Q: What does r2SCAN+rVV10 give for MgZnO2 (space group I41/amd)?
A: The average volume per atom is 9.4 Å3/atom.

Q: What does r2SCAN+U give for MgFeO2 (space group Pmmn)?
A: The average volume per atom is 9.8 Å3/atom.

Q: What does DFT-r2SCAN give for Li2Mg3Ge2Se8 (space group P21)?
A: The average volume per atom is 25.6 Å3/atom.

Task: estimate the DFT-r2SCAN result for Ba4MnRh4Cu (space group P2/m).
Answer: average volume per atom 32.0 Å3/atom

Task: estimate the DFT-r2SCAN result for TmTe2 (space group Pnnm).
Answer: average volume per atom 34.2 Å3/atom

Task: estimate the DFT-r2SCAN result for Sr3Mg4ON4 (space group R-3m).
Answer: average volume per atom 14.8 Å3/atom

Q: What does DFT-PBEsol give for KNa3GeNb2TeO12 (space group C2/m)?
A: The average volume per atom is 13.5 Å3/atom.

Task: estimate the DFT-PBEsol result for La2PF2 (space group P-3m1).
Answer: average volume per atom 20.2 Å3/atom

Task: estimate the DFT-r2SCAN result for Sr3YAlNb4SiO14 (space group P21).
Answer: average volume per atom 13.2 Å3/atom

Task: estimate the DFT-r2SCAN result for Lu2(CN2)3 (space group C2/m).
Answer: average volume per atom 12.0 Å3/atom
Experimentally, Lu2(CN2)3 (R32) has a volume of 15.16 Å³/atom (293 K, diffraction).

Q: What does DFT-r2SCAN give for Be7HgPo8 (space group C2)?
A: The average volume per atom is 26.7 Å3/atom.

Q: What does HSEsol give for CsCuHgSiS4 (space group I212121)?
A: The average volume per atom is 28.5 Å3/atom.

Q: What does DFT-r2SCAN give for Ru5ZnAl7 (space group Cmmm)?
A: The average volume per atom is 13.5 Å3/atom.

Task: estimate the DFT-r2SCAN result for YThSi2 (space group Pmma).
Answer: average volume per atom 23.2 Å3/atom

Q: What does DFT-r2SCAN give for ScZr2Pd2 (space group I4/mmm)?
A: The average volume per atom is 19.2 Å3/atom.

Task: estimate the DFT-r2SCAN result for Mg2GeO4 (space group Imma).
Answer: average volume per atom 10.3 Å3/atom
In the lab, Mg2GeO4 (Fd-3m) shows a volume of 10.01 Å³/atom (diffraction).

Task: estimate the DFT-r2SCAN result for Zr2Al5Ge (space group Cmmm).
Answer: average volume per atom 17.3 Å3/atom

Q: What does DFT-PBEsol give for Sr2MgRuSi2 (space group P4/nmm)?
A: The average volume per atom is 23.3 Å3/atom.

Task: estimate the DFT-r2SCAN result for LiRe3N6 (space group P63/mcm).
Answer: average volume per atom 11.1 Å3/atom

Q: What does DFT-PBEsol give for Sc3Co3Al2Te (space group P4/nmm)?
A: The average volume per atom is 16.7 Å3/atom.

Task: estimate the r2SCAN+rVV10 result for NpS2 (space group P-3m1).
Answer: average volume per atom 27.2 Å3/atom

Task: estimate the DFT-r2SCAN result for Li4Sr2CaGe2N6 (space group Cm).
Answer: average volume per atom 12.8 Å3/atom

Q: What does DFT-HSE06 give for RhSn12Ge2SbO32 (space group Fmmm)?
A: The average volume per atom is 11.6 Å3/atom.

Task: estimate the r2SCAN+rVV10 result for La4YAu2Bi (space group C2/m).
Answer: average volume per atom 30.1 Å3/atom